Computed values

Crystal  Symmetry  System  experiment  Method  Remark  Calculated direct gap E$_g$,dir [eV]
Ba$_2$YNbO$_6$  Fm$\bar{3}$m, no. 225  on the lattice of Ba2ScNbO6  unstrained Ba2YNbO6 (Fm-3m): band gap 3.8 eV (powder, diffuse reflectance)  r²SCAN  -  3.621
paraelectric LiNbO$_3$  -  -  LiNbO3 (R3c): smallest direct gap 3.9 eV (single crystal, 298 K, direct transition)  GGA-PBE  -  2.619
InGaN2  P3m1  +1% biaxial strain in the (0001) plane  In0.5Ga0.5N (alloy, wurtzite, P63mc): band gap 1.75 eV (film, 295 K, optical absorption)  GW (G₀W₀@PBE)  -  0.500
MgPbGe2N4  Cm  at 7.5 GPa  -  GGA-PBE  -  1.340
ZrOS  P-4m2  at 15 GPa  -  PBE0@PBE  -  4.253
ordered SnS$_{0.5}$Se$_{0.5}$  Pmn2$_1$, no. 31  -  -  r²SCAN  -  1.048
CaHgOS  P6$_3$mc, no. 186  +0.8% biaxial strain in the (0001) plane  -  HSE06@PBE  -  1.786
InGaAl2S6  No. 146  -  -  HSE06@PBE  -  2.780
ordered In$_{0.75}$Ga$_{0.25}$As  P$\bar{4}$3m, no. 215  +1.6% uniaxial strain along [111], other dimensions held  unstrained In0.75Ga0.25As (alloy, F-43m): band gap 0.57 eV (12 K, band-to-band photoluminescence peak)  HSE  -  0.196
GeZrO3  Amm2  at 1.5 GPa  -  HSE03  -  3.864
zinc-blende HfC  -  at 4 GPa  -  HSE06@PBE  doubtful: the step to a band edge, which was taken from another method's bands, may not hold here  0.839
Ba$_2$ZrSnO$_6$  P4/mmm, no. 123  +1% biaxial strain in the (001) plane  unstrained BaZr0.5Sn0.5O3 (alloy, Pm-3m): band gap 4.2 eV (UV-vis diffuse reflectance at room temperature)  HSE06@PBE  -  4.189
LaYO$_3$  P3m1, no. 156  -2.4% biaxial strain in the (11-20) plane  -  r²SCAN  -  4.777
chalcopyrite CuInSe$_2$  I$\bar{4}$2d, no. 122  -  band gap 1.04 eV (chalcopyrite)  PBE0  -  1.052
ScGaAl$_2$N$_4$  Cm, no. 8  -  -  HSE  -  4.561
thortveitite-type Cd$_2$As$_2$O$_7$  C2/m, no. 12  -3.6% uniaxial strain along [001], other dimensions held  -  GGA-PBEsol  -  2.182
ordered Ge$_{0.2}$Si$_{0.8}$C  Cm, no. 8  on the lattice of TaSi4C5  -  GFN1-xTB (tight binding)  -  2.881
ordered In$_{0.5}$Al$_{0.5}$Sb  P$\bar{4}$m2, no. 115  -  -  r²SCAN+D3(BJ)  -  1.106
GaAl$_3$P$_3$As  Pmm2, no. 25  on the lattice of InAl3P3As  -  LDA  -  1.470
MgZn$_5$O$_6$  R3, no. 146  +2% biaxial strain in the (0001) plane  -  PBE0@PBE  -  3.669
SiGe  Pmma  -  -  r²SCAN  -  0.809
Ca$_3$AsSb  Pm$\bar{3}$m, no. 221  +1.2% uniaxial strain along [110]  -  GW (G₀W₀@PBE)  -  0.915
ordered ZnS$_{0.5}$Se$_{0.5}$  R3m, no. 160  +0.75% uniaxial strain along [1-100]  -  HSE06@PBE  -  2.336
ordered Ge$_{1.5}$Si$_{1.5}$N$_4$  Pm, no. 6  +1.2% biaxial strain in the (100) plane  -  PBE+D3(BJ)  -  3.078
ordered Ge$_{0.5}$Si$_{2.5}$N$_4$  Pm, no. 6  -1.5% biaxial strain in the (001) plane  -  GGA-PBEsol  -  4.225
In$_3$GaSe$_3$S  P3m1, no. 156  +1% biaxial strain in the (0001) plane, other dimensions held  -  PBE0@PBE  -  1.539
MoSeS  C2/m, no. 12  -  -  r²SCAN+D3(BJ)  -  1.583
Mg$_5$ZnO$_6$  C2/m, no. 12  +3% shear strain between [001] and [010]  -  GGA-PBEsol  -  3.808
2H-GaAs  -  +1.5% biaxial strain in the (0001) plane, other dimensions held  unstrained GaAs (zincblende, F-43m): band gap 1.42 eV (300 K, spectroscopic ellipsometry)  HSE  -  1.081
HfWO$_5$  Pmn2$_1$, no. 31  -  -  PBE0@PBE  -  3.049
In$_2$Te$_3$  P6$_1$, no. 169  -  In2Te3 (F-43m): smallest direct gap 1.14 eV (298 K)  GLLB-SC  -  1.597
Cd4ZnSe5  I-4m2  -  -  WC  -  0.435